Computed values

We ran DFT (PBE) on CsHf2LaO6 in Amm2 and found that its calculated band gap is 3.41 eV.
We ran HSE06@PBE on In3GaSe2S2 in P3m1 and found that its calculated band gap is 1.42 eV.
We ran HSE06@PBE on MoS2Se2W in P3m1 and found that its calculated band gap is 1.28 eV. Experimentally, MoS2Se2W (alloy, P63/mmc) has an optical gap of 1.74 eV (nanostructure, UV-Vis absorbance).
We ran DFT (PBE) on MgVP2 in P63/mmc and found that its calculated band gap is 0.00 eV.
We ran HSE06 hybrid DFT on Ga3AlP2SbAs in Cm (1 + 1 superlattice) and found that its calculated band gap is 1.25 eV.
We ran DFT-LDA on AgAsBa in P63/mmc and found that its calculated band gap is 0.00 eV.
We ran rSCAN on B2NbO8Ta in Pmma (2 + 2 superlattice) and found that its calculated band gap is 3.29 eV.
When a 2D sheet of MoSTe (two layers, turned 180°, S over Mo) is calculated with r2SCAN meta-GGA (remark: doubtful: the gap is so narrow that the bands may be crossed or inverted), the calculated band gap is 0.07 eV.
When wurtzite AlN in P63mc is calculated with PBE+D3, the calculated band gap is 4.43 eV. When AlN (P63mc) is measured, the band gap is 6.2 eV (2H, 300 K).
We ran r2SCAN meta-GGA on Co2Ge3Ni2Si in Pm (1 + 1 superlattice) and found that its calculated band gap is 0.00 eV.
We ran HSE03 on CdHg2S4Zn in P3m1 (1 + 1 superlattice) and found that its calculated band gap is 1.16 eV.
When a sheet of InGaS2 (two layers, turned 180°, S over Ga) is calculated with DFT (PBEsol), the calculated band gap is 1.42 eV.
We ran HSE06@PBE on AlGa3Sb4 in Amm2 and found that its calculated band gap is 0.80 eV.
When Cu3Ir2Ni3 in P2/m (3 + 3 superlattice) is calculated with r2SCAN+rVV10, the calculated band gap is 0.00 eV.
We ran DFT (PBE) on a 2D sheet of FeI2 (two layers, parallel, I over a deeper I) and found that its calculated band gap is 0.00 eV.
We ran DFT (PBEsol) on PdPtSe2Te2 in Pm and found that its calculated band gap is 0.00 eV.
We ran DFT-LDA on a 2D sheet of Sb2SeTe2 (two layers, turned 180°, Te over Sb) and found that its calculated band gap is 0.34 eV.
We ran HSE06 hybrid DFT on a 2D sheet of GaInSe2 and found that its calculated band gap is 2.45 eV.
When ReVZr in Imma is calculated with BLYP, the calculated band gap is 0.00 eV.
When half-Heusler TiNiSn in F-43m is calculated with DFT-LDA, the calculated band gap is 0.44 eV.
When Pb2SSe2Sn2Te in P4/mmm (2 + 2 superlattice) is calculated with DFT (PBEsol) (remark: doubtful: so small a gap may close between the k-points), the calculated band gap is 0.02 eV.
When a sheet of InGaTe2 is calculated with r2SCAN+D3(BJ), the calculated band gap is 1.71 eV.
We ran WC on HfN2Ti in C2/m and found that its calculated band gap is 0.00 eV.
When diamond cubic Si is calculated with GW (G0W0 from PBE), the calculated band gap is 1.08 eV. As measured, it has a band gap of 1.14 eV (undoped).
When a sheet of MnBi2Te4 (two layers, turned 180°, Te over Bi) is calculated with PBE+D3(BJ), the calculated band gap is 0.43 eV.
When a 2D sheet of InTe (two layers, parallel, Te over a hollow) is calculated with PBE+D3(BJ), the calculated band gap is 0.97 eV.
We ran HSE06 hybrid DFT on AlCGaO in R3m (1 + 1 superlattice) and found that its calculated band gap is 0.00 eV.
When As2Ga3InP2 in Pm is calculated with HSE06 hybrid DFT, the calculated band gap is 1.40 eV.
When GeHf2S2Si in P-4m2 is calculated with r2SCAN meta-GGA, the calculated band gap is 0.00 eV.
When a 2D sheet of PbSe is calculated with HSE06 hybrid DFT, the calculated band gap is 2.73 eV.
We ran HSE03 on C2Cr2HfN2Zr in P3m1 (1 + 1 superlattice) (remark: not the ground state) and found that its calculated band gap is 0.00 eV.
When CuAu-ordered AsGa2P (1 + 1 superlattice) is calculated with HSE06@PBE, the calculated band gap is 1.88 eV. As measured, AsGa2P (alloy, F-43m) has a band gap of 2.0 eV (300 K).